Computed values

| Formula | Space group | lab value | Functional | V/N [Å^3/atom] |
|---|---|---|---|---|
| Al1 Cu2 Ga1 Se4 | I$\bar{4}$ | - | DFT (r2SCAN) | 21.7 |
| Bi5 La1 O9 | Cm | - | r2SCAN+rVV10 | 16.5 |
| K1 Li1 Se1 | P4/nmm | volume = 24.62 Å³/atom (diffraction) | r2SCAN+rVV10 | 23.9 |
| Bi2Te3-type diindium tritelluride | - | In2Te3 (F-43m): volume = 35.18 Å³/atom (diffraction) | rev-vdW-DF2 | 30.8 |
| Fe1 Na1 O8 Ti3 | Cm | - | hybrid DFT (HSE06) | 11.1 |
| beta-chromium(III) arsenate | - | - | r2SCAN+U | 11.2 |
| Al2 O5 V1 | Cmcm | - | r2SCAN+U+rVV10 | 10.0 |
| O4 Sc1 Y1 | Cm | - | DFT (r2SCAN) | 11.7 |
| Mn1 Pd3 Zn12 | P4/mmm | - | DFT (PBEsol) | 13.5 |
| BaAl4Se7 | Pc | volume = 25.32 Å³/atom (93 K, diffraction) | DFT (r2SCAN) | 26.8 |
| Ir3 Sc4 | R$\bar{3}$m | - | DFT (r2SCAN) | 18.6 |
| chalcopyrite silver aluminium telluride | - | volume = 29.31 Å³/atom (diffraction) | DFT (r2SCAN) | 30.7 |